DFT results

According to LDA, Pd5GaP (P4/mmm, #123) has a computed electronic band gap of 0.00 eV. At the HSE06 level, h-boron nitride (P6_3/mmc, #194) (initial symmetry P63/mmc) shows a computed electronic band gap of 5.48 eV. When it is measured, the band gap is 6.08 eV (hexagonal layered, two-photon excitation spectroscopy). At the r2SCAN+rVV10 level, Sr6GeO8 (Fm-3m, #225) shows a computed electronic band gap of 1.92 eV. According to r2SCAN, MgLu3C (Pm-3m) has a computed electronic band gap of 0.00 eV. According to HSE12, NbTi (Cmmm, #65) (constrained to the NbAl lattice) has a computed electronic band gap of 0.00 eV. According to HSE06, CuAlSiSe4 (I-4, #82) has a computed electronic band gap of 3.13 eV. At the HSE06 level, La2Co2GeSi (P4mm) (remark: doubtful: it relaxed to a cell whose proportions differ from the given one's by over 8%) shows a computed electronic band gap of 0.00 eV. At the HSE12s level, ZnIn2SnP4 (I-42m, #121) shows a computed electronic band gap of 1.59 eV. At the HSE06 level, TaRhCo (P6_3/mmc, #194) (biaxially strained by -1.5% in the (0001) plane) shows a computed electronic band gap of 0.00 eV. According to HSE06, GaAl3N4 (P-43m, #215) (biaxially strained by -0.75% in the (001) plane) has a computed electronic band gap of 4.61 eV. Measurements on Al0.75Ga0.25N (alloy, wurtzite, P63mc) find a band gap of 5.25 eV (film, 300 K, deep-UV photoluminescence). At the LDA level, TePBr (P3m1, #156) shows a computed electronic band gap of 0.64 eV. At the HSE06 level, Mg4Sc3Ag (Im-3m, #229) shows a computed electronic band gap of 0.00 eV. According to HISS+SOC, Ba2BO3Cl (P-3m1, #164) has a computed electronic band gap of 5.58 eV. At the HSE06 level, GaB2NP2 (P3m1, #156) shows a computed electronic band gap of 2.02 eV. At the vdW-DF-cx level, TiV3C2P2 (P3m1, #156) shows a computed electronic band gap of 0.00 eV. At the r2SCAN level, InSnI2Br (Cm) shows a computed electronic band gap of 1.65 eV. At the r2SCAN+SOC level, Ba2Au4ZnGaIn2 (C222) (+2% biaxial strain in the (001) plane) shows a computed electronic band gap of 0.00 eV. At the HSE12 level, Ta2Co2Ir3Rh (Fmmm) shows a computed electronic band gap of 0.00 eV. At the revM06 level, ScAlN2 (P2/m, #10) shows a computed electronic band gap of 3.67 eV. At the HSE06 level, InAlS3 (R3c, #161) (-3% [0001] uniaxial strain) shows a computed electronic band gap of 2.68 eV. According to HSE06, PbAl2ZrO6 (P-3m1, #164) has a computed electronic band gap of 1.84 eV. At the WC level, Mg2ScZrAu2In2 (P-4m2, #115) shows a computed electronic band gap of 0.00 eV. At the MS-B86bl level, GePtO4 (I4_1md, #109) shows a computed electronic band gap of 1.06 eV. At the HSE06 level, ScRhAu2 (P4/mmm, #123) (+3% [110] uniaxial strain, lateral dimensions fixed) shows a computed electronic band gap of 0.00 eV.